Simulation summary

rhombohedral KRbCr₂O₃ (space group R-3m); GGA-PBEsol; density: 2.780 g/cm³; mean distance to the nearest neighbour: 2.179 Å; lattice constant a: 6.009 Å; lattice constant c: 15.85 Å; mean distance from the Cr site to its 3 nearest neighbours: 1.817 Å
rhombohedral ordered Mg₀.₂Zn₀.₈O (space group R3m), (0001) plane strained biaxially by +3%, remaining dimensions unchanged; GGA-PBEsol; theoretical smallest direct gap: 0.968 eV [observed: Mg0.2Zn0.8O (alloy, Fm-3m): smallest direct gap 4.73 eV (film, abstract says band gap)]
tetragonal ordered AlP₀.₅Sb₀.₅ (space group P-4m2), +2.4% [100] uniaxial strain; rev-vdW-DF2; energy relative to the unstrained cell: 4.184 meV/atom; uniaxial stress, positive in tension: 2.215 GPa
trigonal ordered Al₀.₂₅Ga₀.₇₅N (space group P3m1); rSCAN; theoretical band gap: 3.0 eV [observed: Al0.25Ga0.75N (alloy, amorphous): optical gap 4.1 eV (film, from transmission cutoff near 300 nm, UV-visible transmission)]
ZrNbN2 (space group Imma); MACE-MPA-0 (machine-learned potential); formation energy: -1.3 eV/atom
monoclinic ordered Ge₀.₅Si₀.₅O₂ (space group Cc), (100)-plane biaxial strain: +2%; revTPSS; electron effective mass: 0.56 m_e
VWS₂Se₂, atomically thin sheet, keeping the NbWS₂Se₂ lattice; GGA-PBEsol; mean distance to the nearest neighbour: 2.410 Å; height between the outermost atoms: 3.086 Å; mean distance from the V site to its 6 nearest neighbours: 2.428 Å
ordered GaTe₀.₅Se₀.₅, atomically thin sheet; GGA-PBEsol (remark: doubtful); electron affinity: 3.8 eV
cubic ordered Al₀.₇₅Ga₀.₂₅N (space group Pm-3m), (001) plane strained biaxially by +2.25%, remaining dimensions unchanged; HSE06@PBE; theoretical band gap: 2.7 eV [observed: Al0.75Ga0.25N (alloy, wurtzite, P63mc): band gap 5.25 eV (film, 300 K, deep-UV photoluminescence)]
trigonal Ge₃Ta₅C₅Sn₃ (space group P3m1); LDA; density of states within about 0.4 eV of the Fermi level: 0.555 states/eV per atom
hexagonal La₂O₃ (space group P-3m1), (0001)-plane biaxial strain: +3%; GGA-PBEsol; electron effective mass: 1.16 m_e
beta-Mg₃As₂; GGA-PBE; bulk modulus: 53 GPa
cubic BaTiO₃ (space group Pm-3m), keeping the PbTiO₃ lattice; GGA-PBEsol; mean distance to the nearest neighbour: 2.122 Å; mean distance from the Ba site to its 12 nearest neighbours: 2.772 Å
orthorhombic ordered Nb₀.₅Ta₀.₅O₂ (space group Pmn2₁); r²SCAN; density: 7.908 g/cm³; mean distance to the nearest neighbour: 1.991 Å; lattice constant a: 2.905 Å; lattice constant b: 9.897 Å; lattice constant c: 4.935 Å; mean distance from the Ta site to its 6 nearest neighbours: 2.033 Å
RuCuAl4 (space group I422), +1% uniaxial strain along [110], other dimensions held; PW91; density of states within about 0.2 eV of the Fermi level: 0.515 states/eV per atom
NbSTe (space group P63mc), on the lattice of MoSTe; optB88-vdW; density of states within about 0.2 eV of the Fermi level: 1.382 states/eV per atom